Simulation summary

formula; symmetry; experiment; theory; result
NaTiSi₂O₆; P1̄; volume 10.88 Å³/atom (110 K, diffraction); r2SCAN+U; cell volume per atom 11.0 Å³/atom
GdMnCl; P6₃/mmc; -; PBE; cell volume per atom 24.7 Å³/atom
RbLu₂OF₅; Pm; -; r²SCAN; ΔEf -3.90 eV per atom
RuTa₂N₂; I4/mmm; -; r²SCAN; theoretical Eg 0.00 eV
RbCr₂OF₅; I4₁md; -; r2SCAN+U; ΔEf -2.91 eV per atom
KNaV2N4; P4/nmm; -; r2SCAN+rVV10; "shear modulus μ 43 GPa; Young's modulus of elasticity 111 GPa"
Lu₂Sc₂Zr₃O₁₂; P1; -; r²SCAN; theoretical direct band gap 4.49 eV
Zr₃Pt₄Sb₄; I4̄2m; -; r²SCAN; "theoretical density 10.03 g/cc; E_coh per atom 5.56 eV per atom"
Y₂ScVO₆; P2₁/c; -; PBE; net magnetization 0.00 μB/atom
Li₇Fe₆O₁₃; P1; -; HSE06; cell volume per atom 8.9 Å³/atom
MnZn₂As₂; Pmmn; -; HSE06; "theoretical direct band gap 0.97 eV; theoretical density 5.34 g/cc"
Cu₂WO₄; Imm2; Cu2WO4 (P1): band gap 1.97 eV (powder, diffuse reflectance); HSE06; "theoretical direct band gap 1.58 eV; theoretical density 7.00 g/cc; energy above the convex hull of competing phases 142 meV atom⁻¹"